DFT results

## rhombohedral cadmium cyanamide [No. 166]
rSCAN results
computed minimum direct band gap: 2.780 eV

## wurtzite boron phosphide, uniaxial [11-20] strain of -1.6%
CAM-B3LYP results
computed minimum direct band gap: 6.492 eV
total energy per atom referenced to zero strain: 4.390 meV/atom
uniaxial tensile stress (negative in compression): -7.318 GPa
measured: BP (F-43m): smallest direct gap = 4.25 eV (film, photo- and electroreflectance)

## GaAlN2 [R3m]
GW (G0W0@r2SCAN) results
computed minimum direct band gap: 4.353 eV

## trigonal In2Al2PAs3 [No. 156], under biaxial strain of -2.4% in the (10-10) plane
TASK results
computed minimum direct band gap: 1.850 eV

## triclinic BeInAlTeSe3 [No. 1], 3 GPa
GGA-PBEsol results
computed minimum direct band gap: 1.355 eV

## tetragonal Pb3S2Se [No. 123]
HSE results
computed minimum direct band gap: 0.752 eV
mh* (harmonic average over directions): 0.136 m₀

## trigonal CsCdBiBr6 [No. 149]
r2SCAN+D3(BJ) results
computed minimum direct band gap: 3.966 eV

## rhombohedral AlB4N5 [No. 160], under biaxial strain of +0.5% in the (0001) plane
HSE results
computed minimum direct band gap: 5.598 eV

## cubic Rb2BiIO6 [No. 225], cell parameters taken from K2BiIO6
HSE results
remark: doubtful: two programs disagree under PBEsol
computed minimum direct band gap: 3.326 eV

## rhombohedral Bi3AsTe6 [No. 160]
rev-vdW-DF2 results
computed minimum direct band gap: 0.273 eV

## tetragonal Zr2Pt2GaSb [No. 122], ε = +2.4% along [110], all other strain components zero
HSE results
computed minimum direct band gap: 1.270 eV

## monoclinic Sr2Ca4TeSe5 [No. 5], shear strain of +1.12% between the [100] and [010] directions
DD-r2SCANH results
computed minimum direct band gap: 4.039 eV